First-principles data

Calculations on ZrMo2ReS8 (space group P3m1) (-1.2% biaxial strain in the (0001) plane) with PBE+D3(BJ) (remark: doubtful) yield a density of states within about 0.4 eV of the Fermi energy of 0.302 states/eV per atom.

With r²SCAN, we obtain for TiPtSi2 (space group Pmn2_1, #31) (-1.5% biaxial strain in the (001) plane) a density of states within about 0.2 eV of the Fermi energy of 0.397 states/eV per atom.

With GGA-PBEsol, we obtain for Pb2SeTe (space group R-3m, #166) (+2% biaxial strain in the (0001) plane) a ΔE vs. the undeformed cell of 4.993 meV per atom and an average in-plane stress (tensile positive) of 1.288 GPa.

Calculations on LuRe6Sn6 (space group P6/mmm, #191) (+2.4% biaxial strain in the (0001) plane) with GGA-PBEsol yield a mean atomic volume of 19.0 Å³/atom.

With GGA-PBE, we obtain for Pb2ZrTiO6 (space group P4/mmm, #123) a calculated band-gap energy of 2.20 eV.

With GFN1-xTB (tight binding), we obtain for SnSi4Ge11 (space group Pm, #6) (+2% biaxial strain in the (010) plane) a mean atomic volume of 24.7 Å³/atom.

Calculations on rutile (TiO2) (-1.2% uniaxial strain along [001]) with Buckingham (force field) yield a ΔE vs. the undeformed cell of 1.683 meV per atom and an applied uniaxial stress (σ > 0 for tension) of -4.454 GPa.

Calculations on Nb2S5 (space group I4/mmm, #139) with r²SCAN yield a density of states within about 0.2 eV of the Fermi energy of 0.412 states/eV per atom.

With GGA-PBE, we obtain for LiIrAl2 (space group Fm-3m, #225) a formation enthalpy of -0.73 eV atom⁻¹.

Calculations on TaV2Si3C6 (space group P3m1, #156) with PET-MAD-S 1.6 (machine-learned potential) yield a G_Hill of 116.0 GPa, an aggregate Young's modulus Y (VRH) of 293.8 GPa, a second-order elastic constant C11 of 386.0 GPa, a second-order elastic constant C12 of 108.1 GPa, a second-order elastic constant C13 of 123.1 GPa and a second-order elastic constant C33 of 409.5 GPa.

Calculations on SrPbHfTiO6 (space group I-4, #82) (+2% biaxial strain in the (100) plane) with GGA-PBE yield a mean atomic volume of 13.6 Å³/atom.

Calculations on HfZrO4 (space group Pc) (+1% biaxial strain in the (010) plane) with GGA-PBEsol yield a mean atomic volume of 11.7 Å³/atom.

With GGA-PBE, we obtain for Sn3Ge8Si3 (space group Cm, #8) (+2.25% uniaxial strain along [001]) a density of states within about 0.4 eV of the Fermi energy of 0.093 states/eV per atom, a ΔE vs. the undeformed cell of 2.863 meV per atom and an applied uniaxial stress (σ > 0 for tension) of 1.650 GPa.

Calculations on Ge2BiSb3Se8 (space group Pm) with DFT-LDA yield a density of states within about 0.4 eV of the Fermi energy of 0.360 states/eV per atom.

With PBEsol+U, we obtain for zinc-blende ZnS (space group F-43m, #216) a mean atomic volume of 19.5 Å³/atom. Measurements on it find a volume of 20.51 Å³/atom (diffraction).

With GGA-PBEsol, we obtain for HfTiGe2 (space group Cmmm, #65) a length of lattice vector a of 3.799 Å, a length of lattice vector b of 4.763 Å, a c lattice constant of 7.474 Å, a ρ_calc of 9.127 g/cm^3, a nearest-neighbor distance averaged over all atoms of 2.634 Å and a minimum first-shell coordination distance d_min of Hf of 2.727 Å.